Simulation summary

Crystal	Space group	Case	Functional	Average volume per atom [A^3/atom]	expt.
Co9AgCu2	P-1	P-1 order with 67% unlike pairs	EAM (force field)	12	-
monoclinic As5Ga	Cc, no. 9	at p = 2 GPa	rev-vdW-DF2	21	-
tetragonal LuO4Sb	I41/amd, no. 141	-	DFT-HSE06	14	-
tetragonal O6Pb2WZn	I4/m, no. 87	at p = 12 GPa	SevenNet-0 (machine-learned potential)	12	-
monoclinic AgRhRu6	P2/m, no. 10	-	MACE-MPA-0 (machine-learned potential)	14	-
Ga2Al3As5	Cm	-	GFN1-xTB (tight binding)	23	-
YSc2In2N5	Imm2	-	DFT-PBEsol	12	-
orthorhombic CS2	Pnma, no. 62	at p = 2 GPa	r²SCAN+D3(BJ)-ATM	22	-
tetragonal Co4Ir3Pt	P4mm, no. 99	-	DFT (LDA)	12	-
monoclinic CaF5Ti	C2/c, no. 15	-	SevenNet-0 (machine-learned potential)	15	volume = 14.94 Å³/atom (293 K, diffraction)
tetragonal BiIn3Te2	I4/mmm, no. 139	-	DFT-PBEsol	29	-
rhombohedral PtS4W	R-3m, no. 166	-	r²SCAN+rVV10	19	-
Cu2ZnSnS2Se2	Fmm2	-	BEEF-vdW	23	-
monoclinic AsHgIn	C2/m, no. 12	uniaxial [001] strain of +2.4%	DFT-PBEsol	24	-
TiTa7	P4/mmm	-	SevenNet-l3i5 (machine-learned potential)	18	-
orthorhombic O3TiZn	Pnma, no. 62	-	DFT-PBEsol	10	-
cubic AlF3Nb	Pm-3m, no. 221	-	r²SCAN-L	15	-
cubic HfO3Pb	-	-	optB88-vdW	14	HfO3Pb (Pbam): volume = 14.12 Å³/atom (diffraction)
W3GaC2	P63/mmc	-	DFT-HSE06	12	-
cubic Cr6InP	Pm-3, no. 200	-	r²SCAN+rVV10	12	-
triclinic C2H5N11O2	P-1, no. 2	at p = 4.5 GPa	r²SCAN+D3(BJ)	9	C2H5N11O2 (P-1) at ambient pressure: volume = 10.44 Å³/atom (153 K, diffraction)
trigonal Bi2NiO9Sr3	P-3m1, no. 164	-	SevenNet-0 (machine-learned potential)	14	-
monoclinic CoFe2Ni3	Cm, no. 8	-	DFT-PBEsol	11	-
hexagonal As2BaTa	P63/mmc, no. 194	-	vdW-DF2	27	-